DFT results

formula & symmetry & case & observed & functional & remark & result \\
\hline
InGa2Sb3 & Cm & Cm order with 44% unlike pairs & - & GGA-PBEsol & - & lattice constant a 22.95 Å; lattice constant b 4.423 Å; lattice constant c 7.662 Å; density 5.609 g/cm³; mean distance to the nearest neighbour 2.673 Å; β of the conventional cell 109.4 ° \\
TlGaSe2 & I4/mcm & - & TlGaSe2 (C2/c): band gap 1.93 eV & GLLB-SC & - & calculated band gap 1.42 eV \\
ordered MoSe1.5Te0.5 & No. 156 & +0.8% (0001) biaxial strain & MoSe1.5Te0.5 (alloy, P63/mmc): optical gap 1.42 eV (1 layer, photoluminescence peak) & GW (G0W0 from PBE) & - & calculated band gap 0.93 eV \\
Mg2ZrSnO6 & No. 123 & - & - & GGA-PBE & without LO-TO splitting & highest zone-center phonon frequency 831 cm-1 \\
Ru4Sn3Si & R3 & - & - & GGA-PBE & - & calculated band gap 0.00 eV \\
ordered HgS0.25Se0.25Te0.5 & No. 6 & - & - & PET-OMat-S+D3(BJ) (machine-learned potential) & - & formation energy -0.11 eV/atom \\
Zn2NiO3 & No. 164 & - & - & r2SCAN+rVV10 & - & largest spin moment on one atom 1.630 μB \\
tantalum pentoxide & No. 59 & - & - & GGA-PBE & - & mean electron effective mass 0.43 m_e \\
rhombohedral antimony & - & at a pressure of 1.5 GPa & Sb (R-3m) at ambient pressure: volume 30.21 Å³/atom (299 K, diffraction) & PET-OMat-S (machine-learned potential) & - & volume 30.8 Å³/atom \\
Ga5AlP6 & No. 21 & +1.2% (001) biaxial strain & - & r²SCAN & - & mean electron effective mass 0.31 m_e \\
ordered Hf0.25Zr0.75O2 & No. 71 & - & - & TPSS & doubtful & mean electron effective mass 0.84 m_e \\
Cu6SeO5 & Cm & - & - & GGA-PBEsol & - & density 6.266 g/cm³; mean distance to the nearest neighbour 1.868 Å; lattice constant a 6.206 Å; lattice constant b 2.868 Å; lattice constant c 16.10 Å; β of the conventional cell 92.47 ° \\
B2 nickel monoaluminide & - & +0.8% (111) biaxial strain & - & EAM (force field) & - & lowest optical phonon at the zone centre (negative if imaginary) 311.8 cm⁻¹ \\
HgNBr & No. 14 & at a pressure of 4 GPa & - & GLLB-SC & - & calculated smallest direct gap 1.606 eV \\
PtCo2Pd5 & No. 6 & - & - & EAM (force field) & - & bulk modulus 208 GPa \\
La2CF & No. 166 & - & - & SevenNet-l3i5 (machine-learned potential) & - & shear modulus (Hill average) 23.53 GPa; Young's modulus (Hill average) 63.77 GPa; elastic constant C11 116.9 GPa; elastic constant C12 48.85 GPa; elastic constant C13 54.28 GPa; elastic constant C33 113.2 GPa \\
CoFe & No. 65 & - & CoFe (ordered CsCl type, Pm-3m): ordered moment 3.05 μB (for Fe, approximate) & AM05 & - & density of states within about 0.2 eV of the Fermi level 0.876 states/eV per atom; spin polarisation near the Fermi level -63.51 %; largest spin moment on one atom 2.584 μB \\
ordered Ge0.5Si0.5O2 & No. 65 & +2.4% strain applied along the [100] axis & - & GGA-PBEsol & - & lowest optical phonon at the zone centre (negative if imaginary) 186.2 cm⁻¹; mean electronic relative permittivity 3.950 \\
YTaPt2 & No. 38 & - & - & SevenNet-0 (machine-learned potential) & - & shear modulus (Hill average) 33.05 GPa; Young's modulus (Hill average) 92.77 GPa; Poisson's ratio (Hill average) 0.403; longitudinal speed of sound in a polycrystal 3.791 km/s; transverse speed of sound in a polycrystal 1.526 km/s; elastic Debye temperature 191.8 K \\
ordered AlP0.25As0.5Sb0.25 & No. 25 & +0.8% strain applied along the [100] axis & - & HSE06@PBE & - & calculated band gap 1.35 eV \\
CdI2-type tin diselenide & - & +1% (0001) biaxial strain & - & PET-OMat-S+D3(BJ) (machine-learned potential) & - & lowest optical phonon at the zone centre (negative if imaginary) 125.6 cm⁻¹ \\
ordered Cd0.5Zn0.5S0.75Se0.25 & No. 156 & +1% (0001) biaxial strain & - & MACE-MPA-0 (machine-learned potential) & - & volume 24.4 Å³/atom \\
kagome LuMn6Sn6 & - & FM ordering & LuMn6Sn6 (P6/mmm): ordered moment 2.15 μB (for Mn, 2 K, neutron diffraction) & GGA-PBE & - & density of states within about 0.4 eV of the Fermi level 0.578 states/eV per atom; spin polarisation near the Fermi level -17.40 %; largest spin moment on one atom 2.332 μB \\
half-Heusler DyPtBi & - & -0.5% (001) biaxial strain & - & AM05+U & doubtful: the cells may be in different spin or electronic states, so their differences needn't come from the stated change & net magnetic moment 1.56 μB/atom \\